{"compound": "AlB4P3As2", "space_group": "R3m, rhombohedral", "system": "6 GPa", "method": "GFN1-xTB (tight binding)", "remark": "without LO-TO splitting", "top optical phonon [cm⁻¹]": 754}
{"compound": "Pb3CdSTe3", "space_group": "R3m, rhombohedral", "method": "r²SCAN", "remark": "without LO-TO splitting", "top optical phonon [cm⁻¹]": 189}
{"compound": "In4GaAs4Sb", "space_group": "I-4m2, tetragonal", "method": "PBEsol", "remark": "without LO-TO splitting", "top optical phonon [cm⁻¹]": 234}
{"compound": "Ca2CuO4", "space_group": "I4/mmm, tetragonal", "method": "r²SCAN", "remark": "without LO-TO splitting", "top optical phonon [cm⁻¹]": 674}
{"compound": "Sr4P2HBr", "space_group": "R-3m, rhombohedral", "method": "PBEsol", "remark": "without LO-TO splitting", "top optical phonon [cm⁻¹]": 629}
{"compound": "RuMo3C2N2", "space_group": "P-3m1, trigonal", "method": "MACE-MPA-0 (machine-learned potential)", "remark": "without LO-TO splitting", "top optical phonon [cm⁻¹]": 546}
{"compound": "BiAlF6", "space_group": "R-3", "method": "PBEsol", "remark": "without LO-TO splitting", "top optical phonon [cm⁻¹]": 589}
{"compound": "cristobalite-type aluminum phosphate", "space_group": "I-4, tetragonal", "system": "+2.25% uniaxial deformation along [100]", "method": "PBEsol", "remark": "without LO-TO splitting", "top optical phonon [cm⁻¹]": 1104}
{"compound": "indium antimonate", "space_group": "I-4, tetragonal", "method": "PBEsol", "remark": "doubtful: it relaxed to a cell whose proportions differ from the given one's by over 8%; without LO-TO splitting", "top optical phonon [cm⁻¹]": 792}
{"compound": "In4Ga3N7", "space_group": "R3m, rhombohedral", "method": "PBEsol", "remark": "without LO-TO splitting", "top optical phonon [cm⁻¹]": 683}
{"compound": "argon", "space_group": "Pm-3n, cubic", "method": "SevenNet-l3i5+D3(BJ) (machine-learned potential)", "remark": "without LO-TO splitting", "top optical phonon [cm⁻¹]": 57}
{"compound": "FeAl", "space_group": "Imma", "method": "PET-OMat-S (machine-learned potential)", "remark": "without LO-TO splitting", "top optical phonon [cm⁻¹]": 371}
{"compound": "vanadium disilicide", "space_group": "Cmcm, orthorhombic", "method": "HSE06", "remark": "without LO-TO splitting", "top optical phonon [cm⁻¹]": 474}
{"compound": "Al5As3Sb2", "space_group": "Imm2, orthorhombic", "system": "(001) biaxial strain, ε = +1%", "method": "PBEsol", "remark": "without LO-TO splitting", "top optical phonon [cm⁻¹]": 347}
{"compound": "AcLuS3", "space_group": "Cmcm, orthorhombic", "system": "constrained to the AcLuSe3 lattice", "method": "MACE-MPA-0 (machine-learned potential)", "remark": "without LO-TO splitting", "top optical phonon [cm⁻¹]": 273}
{"compound": "Ca2SnF8", "space_group": "C2/m, monoclinic", "system": "+2.25% shear, axes [010] and [001]", "method": "PBEsol", "remark": "without LO-TO splitting", "top optical phonon [cm⁻¹]": 604}
{"compound": "YCo3B2", "space_group": "P6/mmm", "system": "at 20 GPa", "method": "LDA", "remark": "without LO-TO splitting", "top optical phonon [cm⁻¹]": 727}
{"compound": "NaInAs2O7", "space_group": "C2, monoclinic", "method": "SevenNet-l3i5 (machine-learned potential)", "remark": "without LO-TO splitting", "top optical phonon [cm⁻¹]": 852}
{"compound": "delafossite PdCoO2", "space_group": "R-3m", "system": "+0.5% uniaxial strain along [0001]", "experiment": "unstrained PdCoO2 (delafossite, R-3m): highest zone-centre phonon 730 cm⁻¹ (single crystal)", "method": "PBEsol", "remark": "without LO-TO splitting", "top optical phonon [cm⁻¹]": 678}
{"compound": "NiAs-type scandium monotelluride", "system": "uniaxial strain ∥ [1-100]: +2%, transverse dimensions constant", "method": "PBEsol", "remark": "without LO-TO splitting", "top optical phonon [cm⁻¹]": 220}
{"compound": "HfMoS3Te", "space_group": "P3m1, trigonal", "system": "2 GPa", "method": "rVV10", "remark": "without LO-TO splitting", "top optical phonon [cm⁻¹]": 415}
{"compound": "BeCd2SeTe2", "space_group": "P3m1", "method": "PBEsol", "remark": "without LO-TO splitting", "top optical phonon [cm⁻¹]": 474}
{"compound": "Ca3NBi", "space_group": "P6_3/mmc, hexagonal", "method": "HSE06", "remark": "without LO-TO splitting", "top optical phonon [cm⁻¹]": 603}
{"compound": "bismuth selenobromide", "space_group": "P2_1/m, monoclinic", "system": "+1.12% shear, axes [010] and [100]", "experiment": "BiSeBr (Pnma): highest zone-centre phonon 180 cm⁻¹ (film, Raman)", "method": "LDA", "remark": "without LO-TO splitting", "top optical phonon [cm⁻¹]": 186}
{"compound": "Cs2CoS2F", "space_group": "P-3m1", "system": "+1.5% uniaxial strain along [0001]", "method": "r²SCAN", "remark": "without LO-TO splitting", "top optical phonon [cm⁻¹]": 333}
{"compound": "Al3B2As5", "space_group": "Imm2, orthorhombic", "system": "(100) biaxial strain, ε = -3%", "method": "HSE06", "remark": "without LO-TO splitting", "top optical phonon [cm⁻¹]": 677}
{"compound": "MgZr3", "space_group": "I4/mmm, tetragonal", "system": "(001) biaxial strain, ε = +1.5%", "method": "BEEF-vdW", "remark": "without LO-TO splitting", "top optical phonon [cm⁻¹]": 254}
{"compound": "MoHgInF6", "space_group": "P312, trigonal", "method": "PET-OMat-S (machine-learned potential)", "remark": "without LO-TO splitting", "top optical phonon [cm⁻¹]": 580}
{"compound": "Mg2Hg2STe3", "space_group": "Pmm2", "method": "r²SCAN", "remark": "without LO-TO splitting", "top optical phonon [cm⁻¹]": 340}
{"compound": "boron nitride", "space_group": "Fmm2, orthorhombic", "system": "+3.6% shear, axes [001] and [010]", "experiment": "unstrained BN (hexagonal, AA' stacking, P63/mmc): highest zone-centre phonon 1366 cm⁻¹ (Raman spectroscopy)", "method": "GFN1-xTB (tight binding)", "remark": "without LO-TO splitting", "top optical phonon [cm⁻¹]": 1254}
{"compound": "alpha-arsenic telluride", "system": "-4.5% uniaxial deformation along [001]", "experiment": "unstrained As2Te3 (alpha, monoclinic, C2/m): highest zone-centre phonon 200 cm⁻¹ (powder, 300 K, Raman spectroscopy)", "method": "r2SCAN+D3(BJ)", "remark": "without LO-TO splitting", "top optical phonon [cm⁻¹]": 203}
{"compound": "Cs2Li4Br5Cl", "space_group": "I-42m, tetragonal", "system": "1.5 GPa", "method": "r²SCAN", "remark": "without LO-TO splitting", "top optical phonon [cm⁻¹]": 409}